First-principles data

* Pb2FeTaO6 in #25, (010) biaxial strain, ε = +1%: rSCAN (remark: not the ground state) DOS near E_F (about ±0.2 eV) 0.051 states/eV per atom, spin polarization near E_F -32.05 %, highest spin moment of any atom 4.111 μB; vs experimental value: unstrained Pb2FeTaO6 (alloy, R3m): ordered moment = 3.08 μB (for Fe, 10 K, neutron powder diffraction)
* GeSb2SeTe3 in #160: r2SCAN+rVV10 (remark: doubtful) DOS near E_F (about ±0.2 eV) 0.201 states/eV per atom
* L12 Pd3Fe in Pm-3m: GGA-PBEsol DOS near E_F (about ±0.2 eV) 0.856 states/eV per atom, mean magnitude of the group velocity on the Fermi surface 3.036 10⁵ m/s, spin polarization near E_F -44.11 %, highest spin moment of any atom 3.234 μB; vs experimental value: ordered moment = 2.73 μB (Cu3Au type, for Fe, 300 K, neutron diffraction and magnetization)
* LaMnAu2 in #123, (001) biaxial strain, ε = -1%: GGA-PBE DOS near E_F (about ±0.2 eV) 0.630 states/eV per atom, mean magnitude of the group velocity on the Fermi surface 4.567 10⁵ m/s, spin polarization near E_F -16.25 %, highest spin moment of any atom 3.942 μB
* ordered Ta0.8Nb0.2N in #187: r²SCAN DOS near E_F (about ±0.2 eV) 0.028 states/eV per atom, Voigt–Reuss–Hill shear modulus 254.4 GPa, Hill-averaged Young's modulus 616.0 GPa, c11 669.1 GPa, c12 208.2 GPa, c13 148.8 GPa
* Co3NiGeSi3 in #146, (0001) biaxial strain, ε = +2%: GGA-PBE DOS near E_F (about ±0.2 eV) 0.395 states/eV per atom
* TeMoO6 in #123, pressure: 6 GPa: GGA-PBE (remark: doubtful: the average over energy may be far from the value at the Fermi level itself, and can even change the other way) DOS near E_F (about ±0.2 eV) 0.077 states/eV per atom
* Ir2ZnSi2 in #164: optB88-vdW DOS near E_F (about ±0.2 eV) 0.314 states/eV per atom
* PbCdH4 in #123: GGA-PBEsol DOS near E_F (about ±0.2 eV) 0.136 states/eV per atom
* ordered Ga0.25Al0.75S in #121, pressure: 5 GPa: r²SCAN DOS near E_F (about ±0.2 eV) 0.072 states/eV per atom
* ordered FeS0.25Te0.75 in #25, under biaxial strain of +2% in the (100) plane, other dimensions fixed: optB88-vdW (remark: doubtful) DOS near E_F (about ±0.2 eV) 0.766 states/eV per atom, spin polarization near E_F -9.52 %, highest spin moment of any atom 1.986 μB
* BaVSe3 in P63/mmc, spins ferromagnetic: r²SCAN DOS near E_F (about ±0.2 eV) 0.518 states/eV per atom, spin polarization near E_F 77.55 %, highest spin moment of any atom 1.501 μB